First-principles data

[PBEsol] ilmenite CdTiO3 [R-3], -2% biaxial strain in the (0001) plane: energy difference ΔE with respect to the unstrained lattice = 10.46 meV per atom, ⟨σ∥⟩ (tension positive) = -6.911 GPa
[LDA] MnMoO4 [Cmmm], +1% biaxial strain in the (010) plane, other dimensions held: electronic density of states near the Fermi level (within about 0.2 eV) = 0.519 states/eV per atom, spin polarization near EF = -46.63 %, highest spin magnetic moment among all atomic sites = 2.171 μB, energy difference ΔE with respect to the unstrained lattice = 3.979 meV per atom, ⟨σ∥⟩ (tension positive) = 6.962 GPa
[GFN1-xTB (tight binding)] AlB4P5 [Cm]: hole effective mass mh* harmonically averaged over directions = 0.264 mₑ
[GW (G₀W₀@PBE)] wurtzite MgSe [P63mc]: theoretical Eg^dir = 3.930 eV [experiment: MgSe (zincblende, F-43m): band gap = 4.0 eV]
[r2SCAN] Ge2Si [I-4m2, no. 119]: lattice constant a = 3.954 Å, c-axis lattice parameter = 16.72 Å, density ρ = 4.405 g/cm³, mean nearest-neighbour (NN) spacing = 2.412 Å, smallest first-neighbour distance of germanium = 2.404 Å, longest Ge bond length in the first coordination shell = 2.443 Å
[MACE-MPA-0 (machine-learned potential)] Ru2CoNiSi8 [R3m] (remark: without LO-TO splitting): ω_max(Γ) = 359 cm⁻¹
[PBEsol] B2NP [P3m1, no. 156] (remark: doubtful: it includes the strain energy of another functional's geometry): formation energy per atom = -0.3 eV/atom
[PBEsol] YInAl2N4 [P2/m, no. 10] (remark: without LO-TO splitting): ω_max(Γ) = 642 cm⁻¹
[GLLB-SC] LiBiSeTe [Pmn21, no. 31]: hole effective mass mh* harmonically averaged over directions = 0.634 mₑ
[PBEsol] GaAl5P2Sb4 [Cm], +3% uniaxial strain along [010]: lattice constant a = 15.38 Å, b-axis length = 4.304 Å, c-axis lattice parameter = 9.944 Å, density ρ = 3.959 g/cm³, mean nearest-neighbour (NN) spacing = 2.525 Å, smallest first-neighbour distance of aluminum = 2.446 Å
[PBEsol] SrRuO2S [P4/mmm, no. 123]: volume = 15 A^3/atom
[r2SCAN] ZnCdGeSiO6 [R3], +3% uniaxial strain along [0001]: theoretical Eg^dir = 3.158 eV
[HSEsol] HfTiO4 [P-3m1, no. 164], at the lattice parameters of HfSiO4: theoretical electronic band gap = 5.8 eV [experiment: HfTiO4 (orthorhombic, Pbcn): optical gap = 3.42 eV (film, as deposited, indirect allowed transition, XPS Hf:Ti 0.48:0.52, optical absorption)]
[LDA] CrS2 [P-3m1, no. 164]: net magnetic moment μ = 0.7 Bohr magnetons per atom
[PBE] Ba2LuNbO6 [Fm-3m, no. 225]: ε(0) = 63
[PBEsol] Na2TaNbO6 [Pmm2, no. 25], under an applied pressure of 3 GPa: volume = 12 A^3/atom
[PET-OMat-S (machine-learned potential)] W2Te3S, freestanding sheet, biaxial strain ε∥ = +3%: energy difference ΔE with respect to the unstrained lattice = 21.04 meV per atom, mean normal membrane stress (tension positive) = 3.092 N/m
[PBE] PbFCl-type LaOI [P4/nmm, no. 129]: compression modulus = 14 GPa
[PET-MAD-S 1.6 (machine-learned potential)] K2Cd2PSb [P3m1]: volume = 35 A^3/atom
[PBEsol] B2 NiAl: volume = 12 A^3/atom [experiment: volume = 11.96 Å³/atom (diffraction)]
[r2SCAN] HfVW [Imma, no. 74] (remark: doubtful: it includes the strain energy of another functional's geometry): formation energy per atom = -0.1 eV/atom
[PET-OMAD-S (machine-learned potential)] Pb5C2Ge3 [I-4m2, no. 119]: lowest zone-center optical phonon frequency (negative if imaginary) = 17.17 cm⁻¹
[GFN1-xTB (tight binding)] In2Ga2As3Sb [R3m, no. 160], uniaxial strain ε = -1.5% along [0001]: volume = 26 A^3/atom
[PBEsol] PbZrO3 [Amm2, no. 38], (100) plane strained biaxially by -1.5% (remark: without LO-TO splitting): ω_max(Γ) = 590 cm⁻¹